DFT results

Formula, Space group, System, measured, Functional, Remark, Result
Fe4Pt3Pd, Cmmm, -0.5% biaxial strain in the (010) plane, -, GGA-PBE, -, atomic volume 13.9 Å³ per atom
WSnS3Te, P3m1, -, -, PBE+D3(BJ), -, electronic density of states near the Fermi level (within about 0.2 eV) 0.139 states/eV per atom
face-centered cubic tungsten, -, -, "W (Im-3m): bulk modulus = 299 GPa (single crystal, from elastic constants)", GFN1-xTB (tight binding), doubtful: the cell is unstable against strain in DFT, incompressibility 287 GPa
lithium niobate-type TiFeO3, -, at 5 GPa, -, revPBE, -, calculated electronic band gap 0.00 eV
ordered Zr0.5Ti0.5WSi2, Pmm2, -, -, SevenNet-0 (machine-learned potential), -, heat of formation -0.38 eV/atom
TlGaSeTe, P4mm, -, -, SCAN, doubtful: it includes the strain energy of another functional's geometry, heat of formation -0.06 eV/atom
GeY2S4, I-4m2, +0.75% uniaxial strain along [001], -, GGA-PBE, -, strain energy 0.432 meV/atom; uniaxial stress (tension positive) 0.840 GPa
brannerite cadmium metavanadate, -, +2% biaxial strain in the (010) plane, -, AM05, -, conduction-band effective mass 1.65 m_0
CsPtGe3, I4mm, -, -, PET-OMat-S (machine-learned potential), -, atomic volume 23.8 Å³ per atom
GeSi2N4, Imma, -1.2% uniaxial strain along [100], -, GFN1-xTB (tight binding), -, strain energy 1.667 meV/atom; uniaxial stress (tension positive) -4.767 GPa
PbSi7C8, Pm, -, -, PET-OMAD-S+D3(BJ) (machine-learned potential), -, atomic volume 11.0 Å³ per atom
MgNiHfO4, P4122, -, -, PBE+U, -, maximum local spin moment 1.770 Bohr magnetons
ordered Ta0.5Nb1.5CN, Pmm2, "+1.5% biaxial strain in the (001) plane, other dimensions held", -, LAK, -, electronic density of states near the Fermi level (within about 0.2 eV) 0.558 states/eV per atom
InAl3P2As2, Pmm2, -0.8% uniaxial strain along [100], -, r²SCAN, -, mh* (harmonic average over directions) 0.293 m_0; strain energy 0.546 meV/atom; uniaxial stress (tension positive) -0.947 GPa
Ru2PtNi, P3m1, -, -, GGA-PBE, without LO-TO splitting, ω_max(Γ) 273 cm-1
zirconium monosulfide, P63/mmc, -, ZrS (P4/nmm): volume = 19.88 Å³/atom (diffraction), MACE-MPA-0 (machine-learned potential), -, atomic volume 17.7 Å³ per atom
MoAlB MAB phase, Cmcm, -, -, r²SCAN, -, maximum distance from Al to its first-shell neighbors 2.305 angstrom
ordered NiGe0.5Si0.5, Pmn21, +2% uniaxial strain along [100], -, PET-OMAD-S (machine-learned potential), -, atomic volume 12.5 Å³ per atom
Na2ZnVF7, Imma, -, -, r²SCAN, -, "calculated E_CBM − E_VBM over the mesh k-points only (may exceed the true Eg, taken as 0 if below 0.1 eV) 1.00 eV"
Fe3CoB4, Pm, +1% uniaxial strain along [001], -, GGA-PBE, -, net spin moment 0.44 μB/atom
fcc chromium dihydride, -, -, -, GGA-PBE, not the ground state, atomic volume 5.8 Å³ per atom
lithium hydroxide, R3m, "-4.5% uniaxial strain along [0001], other dimensions held", -, r²SCAN, -, strain energy 5.508 meV/atom; uniaxial stress (tension positive) -5.295 GPa
HfTaSiGe, Pmmm, -, -, GGA-PBEsol, -, electronic density of states near the Fermi level (within about 0.2 eV) 0.418 states/eV per atom
W2MoReS8, Pmm2, +0.75% uniaxial strain along [100], -, PBE+D3(BJ), -, electronic density of states near the Fermi level (within about 0.4 eV) 0.237 states/eV per atom; strain energy 0.574 meV/atom; uniaxial stress (tension positive) 1.358 GPa